Simulation summary

orthorhombic ZnHg2Cd2S5 (100) (Imm2), slab thickness = 4.1 Å by PBEsol → valence band maximum below the vacuum level 5.7 eV
monoclinic KSbS2 (001) (C2/c), slab thickness = 14.6 Å by PBEsol → valence band maximum below the vacuum level 4.7 eV
trigonal ZnCdS2 (11-20) (P3m1), slab thickness = 8.0 Å by PBE → valence band maximum below the vacuum level 6.1 eV
trigonal ZnCdMgO3 (11-20) (P3m1), slab thickness = 9.4 Å by PBE → valence band maximum below the vacuum level 5.1 eV
monoclinic Ga3InAs4 (010) (Cm), slab thickness = 4.1 Å by PBE → valence band maximum below the vacuum level 5.4 eV
B1 barium sulphide (110), slab thickness = 17.8 Å by PBE → valence band maximum below the vacuum level 3.7 eV [measured: BaS (cubic, Fm-3m): ionisation energy 4.9 eV (298 K, photoelectric threshold)]
orthorhombic CaSrH4 (010) (Pmc2_1), slab thickness = 13.9 Å by HSE06+D3(BJ) → valence band maximum below the vacuum level 4.5 eV
trigonal Sn2GeSeTe2 (11-20) (P3m1), slab thickness = 4.3 Å by revPBE → valence band maximum below the vacuum level 4.5 eV
rosiaite-type calcium metaantimonate (11-20), slab thickness = 5.3 Å by r2SCAN → valence band maximum below the vacuum level 7.2 eV
orthorhombic Ge2SSe (Pmc2_1), sheet, 2 layers thick by rev-vdW-DF2 (remark: doubtful) → valence band maximum below the vacuum level 4.9 eV [measured: Ge2SSe (alloy, Pnma): ionisation energy 5.6 eV (XPS)]
alpha-stannous oxide (P4/nmm), sheet, 2 layers thick by PBEsol+D3(BJ) → valence band maximum below the vacuum level 4.4 eV [measured: SnO (P4/nmm): ionisation energy 4.65 eV (film, p-type, measured in air, photoelectron spectroscopy in air)]
Ta2O5 (Pmmn), (010) surface, 13.1 Å film by r2SCAN → valence band maximum below the vacuum level 5.9 eV
trigonal GaInPAs (11-20) (P3m1), slab thickness = 6.2 Å by PBE+D3 → valence band maximum below the vacuum level 5.4 eV
argutite (germanium oxide), (101) surface plane, slab thickness = 9.6 Å by PBEsol → valence band maximum below the vacuum level 7.5 eV
orthorhombic Ti2N2O (010) (Cmc2_1), slab thickness = 12.0 Å by LDA → valence band maximum below the vacuum level 4.8 eV
rock-salt lead sulphide (001), slab thickness = 14.7 Å by LDA → valence band maximum below the vacuum level 4.4 eV [measured: PbS (Fm-3m): ionisation energy 5 eV (photoemission threshold)]
orthorhombic Sc2YN3 (001) (Cmcm), slab thickness = 7.0 Å by r2SCAN → valence band maximum below the vacuum level 3.4 eV
In2SeS (R3m), sheet, 2 layers by rVV10 (remark: doubtful) → valence band maximum below the vacuum level 6.1 eV
orthorhombic Ag3PS4 (silver tetrathiophosphate) (Pmn2_1), (100) surface plane, slab thickness = 3.8 Å by r2SCAN → valence band maximum below the vacuum level 5.4 eV
hexagonal diamond silicon (10-10), film thickness: 10.0 Å, termination: H by PBE0@PBE (remark: doubtful: differences from other cells or methods may come from unequal k-meshes, smearings or other settings) → valence band maximum below the vacuum level 5.3 eV
orthorhombic ZrO2 (zirconium oxide) (Pca2_1), (100) surface plane, slab thickness = 5.3 Å by HSE06 (remark: doubtful: the cells may differ in a second way, such as a distortion that only some of them made, so their differences needn't come from the stated change) → valence band maximum below the vacuum level 8.3 eV
monoclinic Zn2CdMgO4 (010) (Cm), slab thickness = 8.3 Å by PBEsol → valence band maximum below the vacuum level 5.7 eV
rhombohedral RhF3 (rhodium trifluoride) (R-3c), (11-20) surface plane, slab thickness = 4.9 Å by BLYP → valence band maximum below the vacuum level 6.7 eV
FeAlF5 (Immm), (100) surface, 5.4 Å film by vdW-DF-C09 → valence band maximum below the vacuum level 4.7 eV